Simulation summary

According to MACE-MPA-0+D3(BJ) (machine-learned potential), GeSSe [P3m1, trigonal] has a compression modulus of 44 GPa. According to PET-OMAD-S (machine-learned potential), YGaAlN3 [Cm] has a compression modulus of 161 GPa. According to SevenNet-l3i5 (machine-learned potential), MgZnTi2O6 [C2/c, monoclinic] has a compression modulus of 54 GPa. At the MACE-MPA-0 (machine-learned potential) level, mercury(II) phosphide (Hg3P2) [Pn-3m, cubic] shows a compression modulus of 49 GPa. According to SevenNet-0 (machine-learned potential), MnZnTiO4 [Imma, orthorhombic] has a compression modulus of 143 GPa. According to CHGNet 0.3.0 (machine-learned potential), cubic zirconium oxysulfide has a compression modulus of 112 GPa. At the MEAM (force field) level, FeCoNi2 [Pmm2, orthorhombic] shows a compression modulus of 197 GPa. According to PBE+D3, ZB gallium arsenide has a compression modulus of 65 GPa. In the lab, it shows a bulk modulus of 75 GPa (cubic). At the PET-OMAD-S (machine-learned potential) level, alpha-tin shows a compression modulus of 42 GPa. Experiment gives it a bulk modulus of 43 GPa (diamond cubic (alpha)). According to LDA, NiGaAs [F-43m, cubic] has a compression modulus of 133 GPa. At the PET-OMat-S (machine-learned potential) level, SrCaAsBr [Pmm2] (on the lattice of SrCaAsI) shows a compression modulus of 13 GPa. According to r2SCAN, HgMg3S3Se [P3m1, trigonal] has a compression modulus of 57 GPa. According to PET-OMat-S (machine-learned potential), seifertite (SiO2) [Pbcn] has a compression modulus of 292 GPa. When SiO2 (amorphous) is measured, the bulk modulus is 37.8 GPa (298 K). At the PET-MAD-S 1.6 (machine-learned potential) level, Zr4C3Si [P63/mmc, hexagonal] shows a compression modulus of 171 GPa. According to PET-OMat-S (machine-learned potential), Th2BiN2 [I4/mmm, tetragonal] has a compression modulus of 67 GPa. At the r2SCAN level, cubic perovskite NiAgF3 (remark: doubtful) shows a compression modulus of 111 GPa. At the EAM (force field) level, NiPt [Pm-3m] (remark: doubtful: the cell is unstable against strain in DFT) shows a compression modulus of 207 GPa. At the GFN1-xTB (tight binding) level, Pb3SnSe4 [Cmmm, orthorhombic] shows a compression modulus of 99 GPa. According to MACE-MPA-0+D3(BJ) (machine-learned potential), Hf3SiO8 [P-43m, cubic] (on the lattice of Hf3TiO8) has a compression modulus of 222 GPa. At the PET-OMAD-S (machine-learned potential) level, wurtzite gallium nitride [P63mc, hexagonal] shows a compression modulus of 182 GPa. In the lab, it shows a bulk modulus of 210 GPa (isotropic average of measured elastic constants). At the r2SCAN level, β-LiPb shows a compression modulus of 36 GPa. According to SevenNet-l3i5 (machine-learned potential), YScIn2N4 [I4/mmm, tetragonal] has a compression modulus of 160 GPa. At the PET-OMat-S (machine-learned potential) level, In2NS [R-3m] shows a compression modulus of 89 GPa. At the PBE level, B1 indium nitride shows a compression modulus of 161 GPa. Experimentally, it has a bulk modulus of 163 GPa (rock-salt, high-pressure phase, zero-pressure value, energy-dispersive XRD). According to PET-MAD-S 1.6+D3(BJ) (machine-learned potential), CdMg3S3Se [P3m1] has a compression modulus of 57 GPa. At the PET-OMAD-S (machine-learned potential) level, InGaBSb3 [P3m1] shows a compression modulus of 55 GPa. According to MACE-MPA-0 (machine-learned potential), HfZrGe2S8 [P2, monoclinic] has a compression modulus of 19 GPa. At the revPBE+D3 level, Sr2CaO3 [P-3m1, trigonal] shows a compression modulus of 91 GPa. At the PET-MAD-S 1.6 (machine-learned potential) level, Ti2TaNbN4 [P2/m, monoclinic] shows a compression modulus of 265 GPa. According to PET-MAD-S 1.6 (machine-learned potential), PtCd3Se3Te [P4/mmm] has a compression modulus of 74 GPa. At the EAM (force field) level, Pt2NiCu3 [P-3m1] shows a compression modulus of 156 GPa. At the PET-OMAD-S+D3(BJ) (machine-learned potential) level, In3GaTe2Se2 [P3m1, trigonal] shows a compression modulus of 33 GPa.